First-principles data

At the SCAN level, orthorhombic Pb2ZrO6 in C222 (remark: doubtful) shows a mh* (harmonic average over directions) of 7.180 mₑ.
At the PBEsol level, hexagonal YSbTe4 in P-6m2 (at 1.5 GPa) shows a D(E) averaged from about 0.2 eV below to about 0.2 eV above EF of 0.565 states/eV per atom.
At the MS2 level, wurtzite GaAs in P63mc (-1.5% biaxial strain in the (0001) plane) shows a V/N of 22 Å^3/atom. Experimentally, unstrained GaAs (F-43m) has a volume of 22.59 Å³/atom (diffraction).
According to PET-MAD-S 1.6 (machine-learned potential), tetragonal SrLi4Se2Cl2 in P4/mmm has an E_f of -1.8 eV per atom.
According to SevenNet-0 (machine-learned potential), β-quartz silica (-3.6% uniaxial strain along [1-100]) has a V/N of 14 Å^3/atom. Experimentally, unstrained SiO2 (P6222) has a volume of 13.23 Å³/atom (diffraction).
At the LDA level, tetragonal Ni3CoGe2Si2 in P4mm (+1.6% uniaxial strain along [001]) shows a D(E) averaged from about 0.2 eV below to about 0.2 eV above EF of 0.227 states/eV per atom.
At the LDA level, trigonal Zn2PCl in P3m1 shows a V/N of 21 Å^3/atom.
According to PBE, zinc-blende cadmium telluride in F-43m has a VRH Poisson's ratio of 0.333, a longitudinal wave velocity of the polycrystalline aggregate of 3.117 km/s, a speed of sound (shear waves, polycrystal) of 1.561 km/s and a θD from the mean sound velocity of 157.3 K. Measurements on it find a Poisson's ratio of 0.4, a longitudinal speed of sound of 3.35 km/s (zincblende), a transverse speed of sound of 1.7 km/s (zincblende, 300 K) and a Debye temperature of 162 K.
At the rev-vdW-DF2 level, GeSnO2 in P4mm shows a theoretical energy gap of 0.8 eV.
At the rigid-ion Morse (force field) level, orthorhombic GeTiO4 in Cmmm shows a V/N of 10 Å^3/atom.
At the MACE-MPA-0 (machine-learned potential) level, monoclinic NiCoMo2Si8 in P2/m shows a V/N of 14 Å^3/atom.
At the LDA level, hexagonal GaCu2BSi2 in P-6m2 shows a D(E) averaged from about 0.2 eV below to about 0.2 eV above EF of 0.269 states/eV per atom.
According to PET-OMAD-S (machine-learned potential), monoclinic Ge3Si5 in Cm (+3% uniaxial strain along [100]) has an E_strain of 7.750 meV/atom and a σ_uniaxial (tensile > 0) of 3.942 GPa.
According to SevenNet-l3i5 (machine-learned potential), orthorhombic TaPb2ScO6 in Pmm2 (remark: without LO-TO splitting) has a top zone-centre optical mode of 709 1/cm. Experimentally, TaPb2ScO6 (Fm-3m) has a highest zone-centre phonon of 823 cm⁻¹ (single crystal, Raman scattering).
According to GFN1-xTB (tight binding), cubic SnSi7 in P-43m (+0.5% uniaxial strain along [110]) (remark: without LO-TO splitting) has a top zone-centre optical mode of 439 1/cm.
According to WC, PtPdNi2 in Pmmm has a magnetic moment of 0.5 μ_B/atom.